Simulation summary

We ran PBEsol on the (010) facet of beta-PtI2 (17.0-Å-thick slab) and found that its calculated bandgap energy is 0.5 eV.
When the (010) facet of Y5Gd (No. 38) (3.6-Å-thick slab) is calculated with PBEsol, the E_surf is 1.2 J/m^2.
When the (001) facet of rutile SnO2 (8.0-Å-thick slab) is calculated with r2SCAN, the calculated bandgap energy is 1.0 eV. Experimentally, bulk SnO2 (P42/mnm) has a band gap of 3.5 eV (approximate).
When HfSeTe (No. 156) is calculated with PBE (remark: doubtful: it includes the strain energy of another functional's geometry), the heat of formation is -1.1 eV atom⁻¹.
When the point defect As_Se (site 7 of 7) in W2Nb2SSe7 (No. 6) (1/14 substitution) is calculated with SevenNet-0 (machine-learned potential) (remark: doubtful: it includes the strain energy of another functional's geometry), the substitution energy E_sub is 0.9 eV.
When a (110)-oriented film of AlFe3 (t ≈ 8 Å, outermost Fe atoms replaced with Ru) is calculated with r2SCAN (remark: doubtful), the WF is 4.7 eV.
We ran MACE-MPA-0+D3(BJ) (machine-learned potential) on LaLu5Sc2O12 (Cm) and found that its isotropic shear modulus μ (Hill approximation) is 58.33 GPa, its Hill Young's modulus EH is 154.1 GPa, its Γ-point frequency of the computational cell's topmost phonon branch is 628.7 1/cm, its Hill-averaged Poisson ratio is 0.321, its polycrystalline longitudinal sound velocity is 5.201 km s⁻¹ and its isotropic aggregate VS is 2.673 km s⁻¹.
When ThGeO4 (No. 141) is calculated with r²SCAN+D3(BJ), the heat of formation is -3.0 eV atom⁻¹.
We ran LDA on the (100) facet of Al2GaLi3O6 (No. 12) (13.0-Å-thick slab) and found that its electron affinity is 2.9 eV.
We ran optB88-vdW on an ultrathin sheet of ordered WS1.5Se0.5 (No. 26) (1L) (remark: doubtful) and found that its VBM depth below vacuum is 6.0 eV.
When the (100) surface of BeZnSnGeP4 (I-4) (5.4 Å film) is calculated with PBEsol (remark: doubtful), the WF is 4.8 eV.
When the (100) facet of ordered Zr0.8Ti0.2C (No. 12) (9.5-Å-thick slab) is calculated with PET-MAD-S 1.6 (machine-learned potential), the E_surf is 3.9 J/m^2.
When the (11-20) facet of wurtzite CdS (10.3-Å-thick slab) is calculated with LDA, the electron affinity is 4.5 eV. In experiments on CdS (P63mc), the electron affinity is 4.8 eV (single crystal, photoemission).
We ran PBE on the point defect Sn_Sb in Sb (No. 12) (doped with 12.5% tin and biaxially strained by -1% in the (10-10) plane) and found that its cell parameter a is 7.552 angstrom, its b lattice parameter is 4.335 angstrom, its length of lattice vector c is 4.534 angstrom, its average distance from the impurity site to the 3 nearest atoms is 2.997 angstrom and its relative change in mean atomic volume is -1.224 %.
When the (11-20) surface of FeSb (P63/mmc) (8.0 Å film) is calculated with PBEsol, the mean density of states in a window of roughly ±0.2 eV centred on EF is 1.410 states/eV per atom, the spin polarisation near the Fermi level is -62.72 % and the maximum local spin moment is 2.473 μB.
When the neutral point defect Cd_i in Cd3SSeTe (No. 156) (pure-element reservoirs, 24-atom supercell) is calculated with SevenNet-0 (machine-learned potential), the formation energy is 0.9 eV.
We ran SevenNet-0+D3(BJ) (machine-learned potential) on Ba5SrPbSnO2 (P4/mmm) and found that its elastic stiffness coefficient c44 is 19.64 GPa, its Γ-point frequency of the computational cell's topmost phonon branch is 302.5 1/cm, its formation energy referenced to the P4/mmm phases of Sr6PbSnO2 and Ba6PbSnO2 is -0.058 meV/atom, its Hill-averaged Poisson ratio is 0.318, its polycrystalline longitudinal sound velocity is 3.371 km s⁻¹ and its isotropic aggregate VS is 1.740 km s⁻¹.
When the (11-20) facet of TaSiC2 (No. 160) (9.6-Å-thick slab) is calculated with r2SCAN, the WF is 4.0 eV.
When a (001) film of PbS (about 15 Å thick) is calculated with LDA, the calculated bandgap energy is 0.5 eV.
We ran PBEsol on the neutral point defect O_i in NbVO4 (No. 44) (pure-element reservoirs, 24-atom supercell) and found that its formation energy is -1.2 eV.
When the neutral point defect V_Mn in MnNaO2 (No. 2) (pure-element reservoirs, 32-atom supercell) is calculated with WC (remark: doubtful: it includes the strain energy of another functional's geometry), the formation energy is 2.8 eV.
When PbGeC2 (No. 115) is calculated with PBE, the calculated largest spacing between adjacent energy levels near the Fermi level is 0.455 eV and the calculated E_gap (HOMO-LUMO) is 0.455 eV.
We ran HSE03 on the (110) facet of chalcopyrite AlCuSe2 (7.9-Å-thick slab) and found that its calculated lowest direct bandgap is 2.446 eV. In the lab, bulk AlCuSe2 (I-42d) shows a band gap of 2.67 eV (295 K).
We ran PBEsol on InAlY2N4 (No. 25) (remark: doubtful) and found that its directionally averaged hole effective mass (harmonic mean) is 0.538 m₀.
We ran PET-OMat-S (machine-learned potential) on the (110) facet of MgO (No. 225) (4.5-Å-thick slab) and found that its E_surf is 2.3 J/m^2. In experiments on MgO (Fm-3m), the surface energy is 1.2 J/m² (298 K).
We ran PBE on the (11-20) facet of AlWN2 (No. 156) (6.0-Å-thick slab) and found that its avg. NN distance rNN is 1.886 angstrom, its slab thickness d between the centres of the outermost atoms is 4.650 angstrom and its closest atom–atom distance is 1.823 angstrom.
When PdTiSi2 (No. 31) is calculated with PBEsol, the mean atomic volume is 14 Å^3/atom.
We ran r2SCAN on the (010) facet of In3PAsSb (No. 44) (4.4-Å-thick slab) and found that its avg. NN distance rNN is 2.579 angstrom, its slab thickness d between the centres of the outermost atoms is 4.359 angstrom and its closest atom–atom distance is 2.480 angstrom.
When the (110) facet of NbP (No. 109) (5.9-Å-thick slab) is calculated with PBE, the WF is 3.8 eV.
When an ultrathin sheet of SnTaSe4 (No. 10) (1L) is calculated with r2SCAN (remark: doubtful: it includes the strain energy of another functional's geometry), the heat of formation is -0.6 eV atom⁻¹.
When Hg3MgGe2Se8 (No. 5) is calculated with PET-OMat-S (machine-learned potential), the isotropic shear modulus μ (Hill approximation) is 15.21 GPa, the Hill Young's modulus EH is 38.43 GPa, the Γ-point frequency of the computational cell's topmost phonon branch is 276.7 1/cm, the formation energy referenced to the I-4 phases of Hg2GeSe4 and Mg2GeSe4 is -0.108 meV/atom, the Hill-averaged Poisson ratio is 0.263 and the polycrystalline longitudinal sound velocity is 2.819 km s⁻¹.
When MnP-type NiSi (No. 62) is calculated with PBEsol (remark: doubtful: it includes the strain energy of another functional's geometry), the heat of formation is -0.6 eV atom⁻¹. Measurements on it find a formation enthalpy of -86.3 kJ/mol.